Within r2SCAN+rVV10, NaV₂F₆ (P-31m, No. 162) (remark: the magnetic order is undecided) is found to have a largest atomic moment of 1.88 μB.
Within r2SCAN+rVV10, Cs3Rb3Au2(N3)4 (P2/m) is found to have a density of 4.40 g/cm³, an energy above competing phases of 39 meV/atom and a cohesive energy of 3.73 eV/atom.
Within DFT-PBE, KNaS (Pnma, No. 62) is found to have a density of 2.03 g/cm³, an energy above competing phases of -11 meV/atom and a cohesive energy of 2.76 eV/atom.
NdIrSi3 (I4mm) was studied in DFT (r2SCAN), where its volume equals 18 Å³ per atom.
Within DFT (r2SCAN), Co₂Si₃ (P-3m1, No. 164) is found to have a calculated band gap of 0.0 eV.
Within DFT (r2SCAN), RbTiSe₂ (R-3m, No. 166) is found to have a largest atomic moment of 0.86 μB, a magnetisation of 0.00 T, a size of the spin polarisation at Fermi level of 0.0 % and a lead of parallel spins over the best other order of -14 meV per magnetic atom.
SrLaN₂ (C2/m, No. 12) was studied in DFT (r2SCAN), where its calculated band gap equals 0.0 eV.
Ba2NiRhO6 (Fm-3m) was studied in hybrid DFT (HSE06), where its calculated least direct gap equals 1.15 eV and its density equals 6.91 g/cm³.
Within DFT-PBE, ErTi2Ga4 (I4/mmm) is found to have a bulk modulus of 97 GPa.
alpha-MoB₂ was studied in DFT (r2SCAN), where its formation energy equals -0.3 eV per atom. As measured, it has a formation enthalpy of -96.2 kJ/mol (hexagonal, 298 K).
Within DFT (r2SCAN), Cr₃MnB₂ (Fdd2, No. 43) is found to have a density of 6.90 g/cm³, an energy above competing phases of 64 meV/atom, a cohesive energy of 4.58 eV/atom and a states at Fermi level of 0.64 per eV per atom.
Co₂NiPt (P4/mmm, No. 123) was studied in DFT (r2SCAN), where its largest atomic moment equals 2.12 μB, its magnetisation equals 1.24 T, its size of the spin polarisation at Fermi level equals 56 % and its lead of parallel spins over the best other order equals 114 meV per magnetic atom.
Within DFT (r2SCAN), cubic CsFe₂F₆ is found to have a volume of 16 Å³ per atom. Experiment gives CsFe2F6 (Pnma) a volume of 15.69 Å³/atom (298 K, diffraction).
Within DFT (r2SCAN), pyrargyrite (Ag₃SbS₃) (R3c, No. 161) is found to have a bulk modulus of 30 GPa.
CoTcO₃ (R-3, No. 148) was studied in DFT (r2SCAN), where its density equals 6.48 g/cm³, its energy above competing phases equals 39 meV/atom and its cohesive energy equals 5.34 eV/atom.
Ra₂AcNbO₆ (C2/m, No. 12) was studied in r2SCANh, where its calculated least direct gap equals 4.43 eV, its density equals 8.36 g/cm³ and its energy above competing phases equals 0 meV/atom.
Within hybrid DFT (HSE06), Li₉SbAs₂ (Immm, No. 71) is found to have a calculated least direct gap of 1.53 eV, a density of 3.04 g/cm³ and an energy above competing phases of 24 meV/atom.
Within DFT (r2SCAN), Na₃Cr₄O₁₂ (R3, No. 146) is found to have a formation energy of -2.0 eV per atom.
RbGeF₃ (R3c, No. 161) was studied in DFT (r2SCAN), where its magnetic moment equals 0.0 μB per atom.
Within DFT-PBE, VMnFeSi (P4/nmm) is found to have a volume of 11 Å³ per atom.
Within DFT (r2SCAN), Mn₃CoGe (P2₁3, No. 198) is found to have a volume of 13 Å³ per atom.
Within DFT (r2SCAN), NaPd₂H₅ (Cmmm, No. 65) is found to have a formation energy of -0.2 eV per atom.
Li₂FeTe₂ (Ibam, No. 72) was studied in DFT (r2SCAN), where its magnetic moment equals 0.0 μB per atom.
Within r2SCAN+rVV10, tavorite LiFe(PO₄)(OH) is found to have a formation energy of -2.1 eV per atom.
GdAu4In3 (Im-3m) was studied in DFT-PBE, where its largest atomic moment equals 6.98 μB, its magnetisation equals 0.48 T, its size of the spin polarisation at Fermi level equals 7 % and its lead of parallel spins over the best other order equals 22 meV per magnetic atom.
La₂MoN₄ (P2₁, No. 4) was studied in hybrid DFT (HSE06), where its calculated band gap equals 3.0 eV.
RbCoCl3 (Pm-3m) was studied in r2SCAN+U, where its largest atomic moment equals 2.65 μB, its magnetisation equals 0.00 T and its lead of parallel spins over the best other order equals -77 meV per magnetic atom. In experiments on RbCoCl3 (P63/mmc), the ordered moment is 3.19 μB (for Co, give or take 0.14, the moment's component along c, at 1.5 K, by neutron diffraction, on a powder).
Ca₄In₂N (I4₁/amd, No. 141) was studied in DFT-PBE, where its calculated band gap equals 0.0 eV.
Within DFT (r2SCAN), TaWCN (Pmm2, No. 25) is found to have a magnetic moment of 0.0 μB per atom.
Within DFT (r2SCAN), Pb₂LuNbO₆ (R3, No. 146) is found to have a magnetic moment of 0.0 μB per atom.
U₂BN (R-3m, No. 166) was studied in DFT-PBE, where its density equals 15.15 g/cm³, its energy above competing phases equals 122 meV/atom, its cohesive energy equals 6.76 eV/atom and its states at Fermi level equals 1.58 per eV per atom.
Na₂FeS₂ (Ibam, No. 72) was studied in hybrid DFT (HSE06), where its calculated least direct gap equals 2.32 eV.